DFT results

Formula & Symmetry & Method & Calculated minimum vertical band gap [eV] & observed \\
\hline
GaInSe2 & P63mc, No. 186 & HSE06@PBE & 1.060 & - \\
LiCl & P63mc & HSE06@PBE & 7.157 & LiCl (Fm-3m): band gap 9.4 eV \\